Computed values

PBEsol run on W2NbS6, free-standing 2D crystal, +1% in-plane biaxial strain finished: electronic DOS in a window of about ±0.2 eV centered on the Fermi energy = 0.318 states/eV per atom, energy relative to the unstrained structure = 2.771 meV/atom, mean in-plane 2D stress (positive = tensile) = 1.595 N/m
rSCAN run on Sn2Cu3Ni3 in Amm2, (001) biaxial strain, ε = -4.5% finished: computed energy gap = 0.0 eV
PBE run on Cu2Li in P6/mmm (remark: doubtful) finished: ⟨vF⟩ = 9.067 10⁵ m/s
HSE03 run on brannerite-type Ti2ThO6, +3% strain along the [001] axis, no transverse cell relaxation finished: computed minimum vertical band gap = 4.621 eV
PET-OMat-S (machine-learned potential) run on In4PAs2Sb in Pmm2 finished: formation enthalpy = -0.2 eV/atom
PET-OMAD-S (machine-learned potential) run on CsCl-type MgLi, at 1.5 gigapascals (remark: without LO-TO splitting) finished: top zone-centre optical mode = 342 cm⁻¹
HSE06@PBE run on GaAl2P2As in P3m1, uniaxially strained by +2% along [11-20] finished: computed minimum vertical band gap = 2.162 eV
PBE+D3(BJ) run on VMoS2Se2 in P-6m2 finished: formation enthalpy = -0.8 eV/atom
HSE06@PBE run on MgCdSe2 in Fdd2 finished: computed energy gap = 2.5 eV
GW (G₀W₀@PBE) run on high quartz (SiO2), (10-10) biaxial strain, ε = +1.5% finished: computed minimum vertical band gap = 8.739 eV [experimental value: unstrained SiO2 (P42/mnm): optical gap = 8.75 eV (single crystal, 290 K, optical absorption threshold)]
PBEsol run on ordered In0.5Ga0.5As in Cm finished: volume per atom = 25 A^3/atom
LAK run on SrBaGe2S6 in P-6m2 (remark: doubtful: it includes the strain energy of another functional's geometry) finished: formation enthalpy = -1.0 eV/atom
PBE run on CdMgSTe in R3m, +1% (11-20) biaxial strain, out-of-plane dimension fixed (remark: without LO-TO splitting) finished: top zone-centre optical mode = 247 cm⁻¹
PBE run on Pt4Ge3 in C2/m finished: computed energy gap = 0.0 eV
LDA run on SrNiSnH in P4/nmm, +1.2% biaxial strain in the (100) plane finished: computed energy gap = 0.0 eV
r2SCAN run on SnGeSi5C5 in Cm, (001) biaxial strain, ε = -1% finished: first-shell Si bond distance (max.) = 1.944 Å, strain component in the direction normal to (001) = 0.464 %
LAK run on Si2CGe in P-4m2, -1% uniaxial strain along [110] finished: volume per atom = 15 A^3/atom
SevenNet-0 (machine-learned potential) run on Ge-I finished: volume per atom = 24 A^3/atom [experimental value: volume = 22.64 Å³/atom (298 K, diffraction)]
PET-OMAD-S (machine-learned potential) run on MgCa2Li in Fm-3m, -1.5% (001) biaxial strain, out-of-plane dimension fixed finished: energy relative to the unstrained structure = 2.008 meV/atom, direction-averaged in-plane stress σip (positive for tension) = -0.726 GPa
PBEsol run on PtSe2, sheet finished: computed energy gap = 1.4 eV
PBEsol run on InGaS2 in P4/mmm finished: lowest zone-center optical phonon frequency (negative if imaginary) = 69.46 cm⁻¹
PBEsol run on ZrHfSrBaO6 in Pmmm finished: formation enthalpy = -3.4 eV/atom
PBEsol run on α-ReCsO4 in I41/amd finished: lowest zone-center optical phonon frequency (negative if imaginary) = -57.43 cm⁻¹, average high-frequency dielectric constant = 2.665, directionally averaged long-wavelength refractive index = 1.633, birefringence Δn (ne − no) = -0.005
TASK run on rock-salt GaN in Fm-3m finished: computed energy gap = 1.4 eV [experimental value: GaN (phase not stated): band gap = 3.5 eV (1.6 K)]
GW (G₀W₀@PBE) run on rock-salt NaF, at 4 gigapascals finished: computed minimum vertical band gap = 11.38 eV [experimental value: NaF (Fm-3m) at ambient pressure: band gap = 11.5 eV (approximate value)]
r2SCAN run on Co2CdMgO4 in Pm (remark: not the ground state) finished: ⟨d⟩ from the Co site to its 4 NNs = 1.981 Å
PET-OMAD-S+D3(BJ) (machine-learned potential) run on ZnBe3O4 in Amm2 finished: volume per atom = 8 A^3/atom
HSE06 run on Na2CdSnSe4 in C2/m, -2.25% biaxial strain in the (010) plane finished: computed minimum vertical band gap = 1.270 eV
RPBE run on RuNi2Si6 in I4/mmm finished: formation enthalpy = -0.3 eV/atom
PBEsol run on CrBeN2 in P63/mmc finished: computed energy gap = 0.5 eV
PBEsol run on ScBiO3 in P4mm, at 8 gigapascals finished: change in cell volume = -7.925 %
LAK run on FeCO3 in R-3c, at 5 gigapascals finished: magnetic moment per atom = 0.8 μ_B/atom